formula & space group & system & method & result & experiment \\
\hline
Mn3TaO6 & P1 & - & r²SCAN+U & computed band gap 1.07 eV & - \\
NaN3 & R-3m & - & r²SCANh & magnetic moment 0.00 μB/atom & - \\
potassium lithium thallium chloride K2LiTlCl6 & Fm-3m, no. 225 & gap: HSE06, wavelength: 589, thickness: 500 & r²SCAN+rVV10 with independent particles and HSE06's gap, where absorption reaches 1 per μm & photon energy at which absorption reaches 1 per μm 3.45 eV & - \\
potassium manganese bromide K3MnBr5 & P63/mcm, no. 193 & - & r²SCAN+U+rVV10 & largest atomic moment 4.59 μB; magnetisation 0.00 T; lead of parallel spins over the best other order -1 meV per magnetic atom & - \\
Co2Rh4GaGe & R-3m & - & r2SCAN & volume 13.1 Å³/atom & - \\
AcBC2N2 & P21/m, no. 11 & - & r2SCAN & density 5.81 g/cm³; cohesive energy 6.12 eV/atom & - \\
lithium bismuth palladium oxide LiBiPd2O4 & P4/nmm, no. 129 & - & r2SCAN & volume 13.0 Å³/atom & volume = 13.00 Å³/atom (diffraction) \\
thallium cobalt manganese oxide TlCoMn3O8 & R3m, no. 160 & - & HSE06 & computed band gap 2.86 eV & - \\
intermetallic Ni8PbBi & Cm, no. 8 & - & a learned potential, on a structure that the potential relaxed and DFT didn't & volume by a learned potential, on a structure that it relaxed and DFT didn't 14.55 Å³ per atom; formation energy by a learned potential, on a structure that it relaxed and DFT didn't 0.068 eV per atom; energy above rivals by a learned potential, on a structure that it relaxed and DFT didn't 73 meV per atom & - \\
Hf3TaO4N3 & R3m, no. 160 & - & HSE06 & magnetic moment 0.00 μB/atom & - \\
calcium manganese arsenide CaMnAs2 & Imm2, no. 44 & - & r2SCAN & volume 21.2 Å³/atom & - \\
tantalum tungsten nickel selenide Ta2WNiSe & P4/nmm, no. 129 & - & r²SCAN+rVV10 & formation energy -0.33 eV/atom & - \\
1:2 ordered perovskite barium magnesium niobate & - & - & r2SCAN & density 6.18 g/cm³; energy above competing phases -58 meV/atom; cohesive energy 6.30 eV/atom & density = 6.211 g/cm³ (perovskite, theoretical density from lattice constants) \\
Ba2Be2HfO6 & R-3m & - & HSE06 & computed least direct gap 6.33 eV; density 6.41 g/cm³ & - \\
barium copper nickel oxide BaCuNiO3 & P-1, no. 2 & - & r2SCAN & formation energy -1.55 eV/atom & - \\
tetragonal dimanganese antimonide & P4/nmm, no. 129 & - & PBE & volume 16.5 Å³/atom & volume = 18.17 Å³/atom (diffraction) \\